Simulation summary

At the PET-OMat-S+D3(BJ) (machine-learned potential) level, the point defect P_S (site 1 of 5) in Hf3S5Se (P3m1) (substituted fraction x = 1/20) shows an energy of substitution of 2.55 eV. According to r2SCAN+D3(BJ)-ATM, the neutral point defect Sc_Sn (next to 6 Ag and 3 Sc) in ScAgSn (P31m) (vs. pure elements, 27 atoms/cell) (remark: doubtful: it includes the strain energy of another functional's geometry) has a formation energy E_f of 2.21 eV. At the GGA-PBE level, the (010) surface of SnGeO4 (Cmmm) (13.1 Å film) shows a VBM depth below vacuum of 7.41 eV. According to GGA-PBE, K2AgBi (Cmcm) (remark: doubtful) has an εs of 14.1. According to SevenNet-0 (machine-learned potential), ordered W0.5Mo0.5 (P2/m) has a cell volume per atom of 16.1 Å³/atom. According to PBE+D3(BJ), LaY3O4I4 (I4mm) has an orientationally averaged electronic relative permittivity εr,∞ of 4.948, a static refractive index n(0) averaged over directions of 2.224 and an optical anisotropy Δn (ne − no) of -0.172. At the GGA-PBEsol level, As substituting for Te in antifluorite Li2Te (Fm-3m) (12.5% As) (remark: doubtful: the moment doesn't fit the electron count, so bands are partly filled on this k-mesh) shows a total spin magnetic moment of the cell of 0.777 μB and a maximum site-projected spin moment of 0.182 μB. At the GGA-PBEsol level, the point defect Al_Si (site 2 of 3) in ordered Si0.5Sn0.5 (P3m1) (doped with 8.33% aluminum) shows a calculated max. energy gap near EF of 0.213 eV and a calculated gap between the highest occupied and lowest unoccupied levels of 0.000 eV. At the HSE06@PBE level, the (11-20) surface of BaSrPI (R3m) (9.2 Å film) shows a VBM depth below vacuum of 3.69 eV. According to GGA-PBEsol, CuAl5O8 (Pmna) has an electron band mass of 0.36 m_0. At the RPBE level, the (001) facet of IrCo (C2/m) (17.3 Å thin film) (remark: doubtful: it includes the strain energy of another functional's geometry) shows a surface energy γ of 2.89 J/m². According to rev-vdW-DF2, ordered Sn0.25Ge0.75Se (Pm) has a cell parameter a of 4.406 Å, a b lattice parameter of 3.962 Å, a cell length c of 11.16 Å, a density ρ of 5.561 g/cc, a mean NN distance of 2.617 Å and an average distance between Se and its 3 nearest neighbours of 2.659 Å. At the HSE06@PBE level, orpiment (As2S3) shows a calculated band gap Eg of 2.74 eV. Measurements on it find a band gap of 2.7 eV (monoclinic alpha (orpiment), optical absorption). At the MACE-MPA-0 (machine-learned potential) level, the neutral point defect N_i in Y3Al2InN6 (P31m) (vs. pure elements, 36 atoms/cell) shows a formation energy E_f of 0.89 eV. According to DFT-LDA, the (0001) facet of hexagonal Y2O3 (P-3m1) (5.8 Å thin film) has a VBM depth below vacuum of 6.72 eV. According to DFT-LDA, Sb2STe2 (R3m) has a hole effective mass (harmonic mean over directions) of 0.250 m_0.